In4AsP3 [P-43m]
functional: DFT (PBE)
Poisson's ratio (Voigt–Reuss–Hill average): 0.278
empirically estimated Vickers hardness: 4.485 GPa
longitudinal sound velocity vl (polycrystalline): 4.487 km/s
transverse elastic wave velocity in the polycrystal: 2.490 km/s
θD from elastic constants: 274.7 K

B1 InN, in the ScN lattice
functional: optB86b-vdW
Poisson's ratio (Voigt–Reuss–Hill average): 0.294
longitudinal sound velocity vl (polycrystalline): 7.117 km/s
transverse elastic wave velocity in the polycrystal: 3.846 km/s
θD from elastic constants: 569.0 K
measured: unstrained InN (P63mc): Debye temperature = 660 K (298 K)

tetragonal HfO2 [P42/nmc]
functional: DFT (PBEsol)
remark: doubtful
Poisson's ratio (Voigt–Reuss–Hill average): 0.345
measured: HfO2 (phase not stated): Poisson's ratio = 0.25 (bulk value)

cubic LuNiBi [F-43m], in the LuNiSb lattice
functional: PBE+U
Poisson's ratio (Voigt–Reuss–Hill average): 0.273
longitudinal sound velocity vl (polycrystalline): 3.963 km/s
transverse elastic wave velocity in the polycrystal: 2.216 km/s
θD from elastic constants: 269.8 K

double perovskite Cs2AgInBr6 [Fm-3m]
functional: DFT (PBE)
Poisson's ratio (Voigt–Reuss–Hill average): 0.415

cubic CdS [F-43m], in the CdSe lattice
functional: DFT (PBEsol)
Poisson's ratio (Voigt–Reuss–Hill average): 0.243
longitudinal sound velocity vl (polycrystalline): 3.706 km/s
transverse elastic wave velocity in the polycrystal: 2.159 km/s
θD from elastic constants: 234.6 K
measured: unstrained CdS (P63mc): Debye temperature = 216 K (calorimetric, low-temperature limit, T = 0; Mn impurity present); unstrained CdS (hexagonal, P63mc): Poisson's ratio = 0.38 (polycrystal, 293 K); unstrained CdS (hexagonal, class 6mm, P63mc): transverse speed of sound = 1800 m/s, or 1.8 km/s (piezoelectrically stiffened shear mode v4D); unstrained CdS (wurtzite, P63mc): longitudinal speed of sound = 4.24 km/s

cubic Ca3AsBr3 [Pm-3m], in the Ca3AsCl3 lattice
functional: DFT-LDA
Poisson's ratio (Voigt–Reuss–Hill average): 0.270
longitudinal sound velocity vl (polycrystalline): 5.052 km/s
transverse elastic wave velocity in the polycrystal: 2.835 km/s
θD from elastic constants: 319.2 K

NaCl-type YSb, in the YBi lattice
functional: AM05
Poisson's ratio (Voigt–Reuss–Hill average): 0.232
longitudinal sound velocity vl (polycrystalline): 4.122 km/s
transverse elastic wave velocity in the polycrystal: 2.435 km/s
θD from elastic constants: 257.1 K

α-Sn [Fd-3m]
functional: DFT-LDA
Poisson's ratio (Voigt–Reuss–Hill average): 0.248
empirically estimated Vickers hardness: 4.172 GPa
longitudinal sound velocity vl (polycrystalline): 3.713 km/s
transverse elastic wave velocity in the polycrystal: 2.150 km/s
θD from elastic constants: 221.5 K
measured: Debye temperature = 210 K (gray, calorimetric, low-temperature limit); Sn (I41/amd): Vickers hardness = 0.05 GPa, longitudinal speed of sound = 3380 m/s (293 K), transverse speed of sound = 1.67 km/s (polycrystal, 295 K); Sn (tetragonal, I41/amd): Poisson's ratio = 0.33 (298 K)

RhAl3 [Pm-3m]
functional: WC
Poisson's ratio (Voigt–Reuss–Hill average): 0.350
longitudinal sound velocity vl (polycrystalline): 6.266 km/s
transverse elastic wave velocity in the polycrystal: 3.012 km/s
θD from elastic constants: 416.1 K

cubic Laves phase LuAl2 [Fd-3m]
functional: PBEsol+D3(BJ)
Poisson's ratio (Voigt–Reuss–Hill average): 0.191
longitudinal sound velocity vl (polycrystalline): 5.285 km/s
transverse elastic wave velocity in the polycrystal: 3.266 km/s
θD from elastic constants: 408.2 K
measured: Debye temperature = 384 K (MgCu2 type, calorimetric, specific heat)

rock-salt SiC [Fm-3m]
functional: DFT-LDA
Poisson's ratio (Voigt–Reuss–Hill average): 0.165
longitudinal sound velocity vl (polycrystalline): 11.81 km/s
transverse elastic wave velocity in the polycrystal: 7.479 km/s
θD from elastic constants: 1226 K
measured: SiC (3C, F-43m): Debye temperature = 1200 K (300 K); SiC (phase not stated): longitudinal speed of sound = 11.82 km/s (ceramic, 293 K, sintered), transverse speed of sound = 7750 m/s (ceramic, ultrasonic pulse-echo); SiC (α (mainly 6H), P63mc): Poisson's ratio = 0.16 (ceramic, hot-pressed, Al-based sintering aid, ultrasonic wave speeds)

B2 YZn
functional: DFT-LDA
Poisson's ratio (Voigt–Reuss–Hill average): 0.293
longitudinal sound velocity vl (polycrystalline): 4.443 km/s
transverse elastic wave velocity in the polycrystal: 2.406 km/s
θD from elastic constants: 290.2 K
measured: Debye temperature = 306.8 K (single crystal, from elastic constants, single-crystal elastic constants)